Computed values

Q: What does DFT-PBEsol give for the Ca-Hf-Mn-Bi compound Ca2HfMnBi4 (P-4m2, #115) ((001) biaxial strain, ε = +0.75%)?
A: The a is 4.441 Å, the unit-cell parameter c is 10.99 Å, the crystallographic density Dx is 8.809 g cm⁻³, the average nearest-neighbor distance ⟨dNN⟩ is 3.064 Å, the shortest center-to-vertex distance in the Mn coordination polyhedron is 2.897 Å and the d_max from Mn to its first coordination shell is 3.140 Å.

Q: What does rev-vdW-DF2 give for AlB7P8 (Pmm2, #25)?
A: The V/N is 16.9 Å3/atom.

Q: What does DFT-r2SCAN give for cadmium mercury zinc telluride (CdHg2ZnTe4) (Pmm2, #25) (uniaxial strain ε = +2.4% along [001])?
A: The d_max from Hg to its first coordination shell is 2.846 Å and the mean strain normal to the load axis is -0.944 %.

Q: What does PET-OMat-S (machine-learned potential) give for AsCaClMg (Pmm2, #25)?
A: The V/N is 24.9 Å3/atom.

Q: What does HSEsol give for sulvanite Cu3NbS4 (P-43m)?
A: The computed energy gap is 2.68 eV.

Task: estimate the DFT-PBE result for the Co-Fe compound Co2Fe3 (C2/m, #12).
Answer: avg. NN distance at the Co site (8 neighbors) 2.460 Å

Q: What does DFT-r2SCAN give for C15 Mo2Zr (uniaxial strain ε = -0.8% along [110])?
A: The crystallographic density Dx is 8.598 g cm⁻³, the average nearest-neighbor distance ⟨dNN⟩ is 2.828 Å, the shortest center-to-vertex distance in the Zr coordination polyhedron is 3.133 Å, the d_max from Zr to its first coordination shell is 3.297 Å and the mean strain normal to the load axis is 0.284 %.
In experiments on unstrained Mo2Zr (C15 Laves, Fd-3m), the density is 8605 kg/m³ (polycrystal, theoretical density from lattice constant, XRD).

Q: What does DFT-PBEsol give for mercury zinc nitride (Hg2ZnN2) (I4/mmm, #139) (keeping the Cd2ZnN2 lattice)?
A: The electronic density of states near the Fermi level (within about 0.2 eV) is 0.237 states/eV per atom.

Task: estimate the PBE+D3(BJ) result for ZnTiO3 (C2/m).
Answer: E_f -2.31 eV atom⁻¹
When ZnTiO3 (R-3) is measured, the formation enthalpy is -309.1 kcal/mol (298 K).

Task: estimate the DFT-PBE result for 6H-CSi (P63mc starting geometry (form 2)).
Answer: average ε∞ 7.073, isotropically averaged refractive index n(λ → ∞) 2.659 and Δn (ne − no) 0.045
In experiments on it, the electronic permittivity is 6.7 (6H, 300 K), the refractive index is 2.6 (6H, visible range) and the size of the birefringence is 0.043 (6-layer polytype, at 589 nm, Thibault's sodium-light value).

Q: What does DFT-PBEsol give for TaNb3N4 (R-3m) (at 3 GPa)?
A: The V/N is 10.4 Å3/atom.

Q: What does DFT-r2SCAN give for a two-dimensional structure of MoS2Se2W (+1.6% uniaxial strain along the shortest lattice vector) (remark: without LO-TO splitting)?
A: The ω_max(Γ) is 405 cm^-1.

Task: estimate the DFT (LDA) result for hexagonal close-packed Zn ((11-20) biaxial strain, ε = +2.25%).
Answer: computed energy gap 0.00 eV
Experimentally, unstrained Zn (P63/mmc) has a band gap of 0 eV (a metal, no gap).

Q: What does PET-MAD-S 1.6 (machine-learned potential) give for gallium aluminum antimonide (Ga2AlSb3) (Imm2, #44) ((001) biaxial strain, ε = +2.4%)?
A: The V/N is 29.8 Å3/atom.

Q: What does DFT (LDA) give for GeO6Si2 (C222, #21)?
A: The electron band mass is 0.54 m0.

Q: What does PW91 give for Ru2RhAgAl4 (R-3m)?
A: The electronic density of states near the Fermi level (within about 0.2 eV) is 0.393 states/eV per atom.

Task: estimate the HSE06@PBE result for Cd2Se3TeZn2 (P3m1, #156).
Answer: computed energy gap 1.35 eV

Q: What does DFT-PBE give for Cu2CoSiS4 (I-42m) (remark: not the ground state)?
A: The V/N is 17.8 Å3/atom.
Experimentally, it has a volume of 17.87 Å³/atom (diffraction).

Q: What does DFT (LDA) give for scandium indium aluminum nitride (ScInAl2N4) (P3m1, #156)?
A: The hole effective mass (harmonic mean over directions) is 0.839 m0.

Q: What does DFT-r2SCAN give for the Ir-Bi compound IrBi3 (Im-3, #204)?
A: The crystallographic density Dx is 11.83 g cm⁻³, the average nearest-neighbor distance ⟨dNN⟩ is 2.728 Å, the a is 9.726 Å and the avg. NN distance at the Bi site (4 neighbors) is 2.921 Å.

Q: What does rSCAN give for Cu2FeGeTe4 (I-42m, #121) (P = 4 GPa)?
A: The electronic density of states near the Fermi level (within about 0.2 eV) is 0.209 states/eV per atom, the DOS spin polarization near EF is -14.04 % and the largest local magnetic moment (spin contribution) is 3.058 μ_B.

Task: estimate the DFT-PBEsol result for manganese iridium mercury germanide (Mn2Ir4HgGe) (R-3m, #166) ((0001) biaxial strain, ε = -1.5%).
Answer: computed energy gap 0.00 eV

Task: estimate the HSE06@PBE result for SeTeW (P-3m1, #164) ((0001) biaxial strain, ε = +2%).
Answer: computed energy gap 0.99 eV

Q: What does DFT-PBEsol give for Ge3Si2Sn (I-4m2, #119) ((001) biaxial strain, ε = -3%) (remark: doubtful: the gap is so narrow that the bands may be crossed or inverted)?
A: The computed energy gap is 0.05 eV.

Task: estimate the DFT-r2SCAN result for a two-dimensional structure of MoSTe3W (remark: doubtful).
Answer: electron affinity (EA) 3.59 eV

Task: estimate the rSCAN result for AsAlNSb (R3m) (on the lattice of InAlNSb).
Answer: electronic density of states near the Fermi level (within about 0.2 eV) 0.419 states/eV per atom and average electron speed at the Fermi level 5.954 10⁵ m/s

Task: estimate the DFT-PBEsol result for NaHgSb (P63/mmc).
Answer: crystallographic density Dx 6.706 g cm⁻³, average nearest-neighbor distance ⟨dNN⟩ 3.003 Å, a 4.765 Å, unit-cell parameter c 8.698 Å and avg. NN distance at the Na site (12 neighbors) 3.507 Å

Q: What does r2SCAN+rVV10 give for GeSb2Te4 (R3m)?
A: The E_f is -0.10 eV atom⁻¹.
Experiment gives GeSb2Te4 (phase not stated) a formation enthalpy of -92 kJ/mol.

Task: estimate the DFT (LDA) result for Au2Ge2Te5 (P-3m1, #164) (remark: doubtful: it includes the strain energy of another functional's geometry).
Answer: E_f -0.01 eV atom⁻¹

Task: estimate the DFT-r2SCAN result for CoRhAl2 (P4/mmm).
Answer: total magnetic moment per atom 0.09 Bohr magnetons per atom

Q: What does DFT-PBE give for Ni-diopside (CaNiO6Si2) (uniaxial strain ε = +1% along [001])?
A: The V/N is 11.4 Å3/atom.
In the lab, unstrained CaNiO6Si2 (C2/c) shows a volume of 10.88 Å³/atom (diffraction).

Task: estimate the vdW-DF-cx result for a two-dimensional structure of gallium telluride (GaTe) (remark: doubtful).
Answer: hole effective mass (harmonic mean over directions) 1.932 m0